Simulation summary

According to DFT-PBE, Nb5C3Te4 in No. 164 has a V/N of 19 Å^3/atom.
At the r2SCAN+rVV10 level, FrLaS2 in R-3m shows a V/N of 33 Å^3/atom.
According to DFT-r2SCAN, CsNi2As2 in I4/mmm has a V/N of 23 Å^3/atom.
At the DFT-r2SCAN level, K2NaNiF6 in I4/mmm shows a V/N of 14 Å^3/atom.
At the DFT-r2SCAN level, UNpWB6 in No. 183 shows a V/N of 10 Å^3/atom.
At the r2SCAN+rVV10 level, CaPb6Ti7O21 in No. 99 shows a V/N of 12 Å^3/atom.
At the DFT-HSE06 level, SnReF8 in No. 123 shows a V/N of 13 Å^3/atom.
According to DFT-PBE, K3LuCl6 in P21/c has a V/N of 32 Å^3/atom.
At the DFT-PBE level, CaNiC2 in Amm2 shows a V/N of 13 Å^3/atom.
At the DFT-PBE level, K2CaXeO6 in No. 225 shows a V/N of 15 Å^3/atom.
As measured, K2NiO2 (I4/mmm) has a volume of 20.06 Å³/atom (diffraction). According to r2SCAN+rVV10, K2NiO2 in Immm (no spin) has a V/N of 15 Å^3/atom.
According to r2SCAN+U, Ni2Mn3O8 in No. 12 has a V/N of 10 Å^3/atom.
At the DFT-r2SCAN level, VMoC2 in No. 194 shows a V/N of 10 Å^3/atom.
In experiments on As2S3 (P21/c), the volume is 23.38 Å³/atom (diffraction). At the r2SCAN+D4 level, orpiment (arsenic trisulfide) shows a V/N of 24 Å^3/atom.
According to DFT-r2SCAN, Mg2H(BH4)3 in No. 5 has a V/N of 15 Å^3/atom.
At the r2SCAN+rVV10 level, Cs2NaAcCl6 in No. 225 shows a V/N of 34 Å^3/atom.